Calculated properties

PET-OMat-S (machine-learned potential) predicts that HfZr3CN3 (Pmm2) (remark: without LO-TO splitting) has a top zone-centre optical mode of 574 1/cm. DFT-PBEsol gives Ga5N3P2 (R3m) (remark: without LO-TO splitting) a top zone-centre optical mode of 635 1/cm. MACE-MPA-0 (machine-learned potential) predicts that NbVF₆ (No. 139) (biaxial ε_∥ = +1.5%, (001) plane) has a V/N of 17.5 Å3/atom. DFT-r2SCAN gives CsPbI3 (I4/mcm) a V/N of 49.4 Å3/atom. When CsPbI3 (Pnma) is measured, the volume is 47.46 Å³/atom (295 K, diffraction). optPBE-vdW predicts that CdSiS₃ (No. 148) has an incompressibility of 70 GPa. TPSS gives Zr₄B₂TeSe (No. 187) a density of states N(E) averaged over approximately E_F ± 0.2 eV of 0.503 states/eV per atom. r2SCAN+D3(BJ) predicts that 1T-SnSe2 (P-3m1) (+1.5% uniaxial strain along [1-100]) has a mean transverse normal strain of -0.423 %. DFT-r2SCAN predicts that Li3Tl2Br5 (C2/m) has a lattice constant a of 14.63 Å, a lattice constant b of 4.218 Å, a lattice constant c of 10.16 Å, a ρ of 4.948 g/cm³, a mean NN distance of 2.705 Å and a lattice angle β of the conventional cell of 117.4 deg.